Calculations on Ca3PtZn (P21/c, #14) with r²SCAN yield a nearest-neighbour Pt–Zn distance of 2.54 Å and a nearest-neighbour Ca–Pt distance of 2.88 Å.

Calculations on Ag2CuF6Zn (P21/c, #14) with r²SCAN yield a CBM effective mass of 28.00 mₑ.

With r2SCAN+rVV10, we obtain for Bi4Mg2Sr3 (C2/m, #12) a L* of 69, a CIELAB a* of 0.00, a CIELAB b* of -6 and a C*ab of 6.

Calculations on Al4CaNb2 (I4/mmm, #139) with r²SCAN yield a minimum Nb–Nb interatomic distance of 2.68 Å, a minimum Al–Al interatomic distance of 2.75 Å and a nearest-neighbour Ca–Al distance of 3.01 Å.

With r²SCAN, we obtain for Pd6Sc5Zn (Immm, #71) a reflectance at a wavelength of 450 nm of 28 %, a reflectance at a wavelength of 550 nm of 38 %, a reflectance at a wavelength of 633 nm of 55 % and a reflectance at a wavelength of 650 nm of 60 %.

With r2SCAN+U, we obtain for Ga8O20Sr3Ti3 (P-1, #2) a computed dE_g^dir/d ln V of -0.78 eV, a d ln M/d ln V of 0.08 and a bulk modulus of elasticity of 88.7 GPa.

Calculations on Cl8Ge2MgSn (P-1, #2) with r2SCAN+rVV10 yield a CBM effective mass of 1.20 mₑ.

With r²SCAN, we obtain for AgCuSi2Y (I-4m2, #119) a Fermi-level density of states of 0.19 per eV per atom.

Calculations on CaNb3O12Sr4 (Im-3m, #229) with r²SCAN yield a reflectance at a wavelength of 450 nm of 13 %, a reflectance at a wavelength of 550 nm of 11 %, a reflectance at a wavelength of 633 nm of 8 % and a reflectance at a wavelength of 650 nm of 8 %.

With r²SCAN, we obtain for monoclinic LaO4V a bulk modulus B0 of 105 GPa. As measured, it has a bulk modulus of 106 GPa (equation of state).

Calculations on C14H13N5OZn (P-1) with r2SCAN+rVV10 yield a 2p orbital population per N atom (occupied states) of 3.4, a nitrogen 2p band centre (filled states only, valence band top at zero) of -4.57 eV, a 1s orbital population per H atom (occupied states) of 0.7 and a hydrogen 1s band centre (filled states only, valence band top at zero) of -6.02 eV.

Calculations on In2SnI8 (C2/m) with r2SCAN+rVV10 yield an enthalpy of formation of -0.6 eV per atom.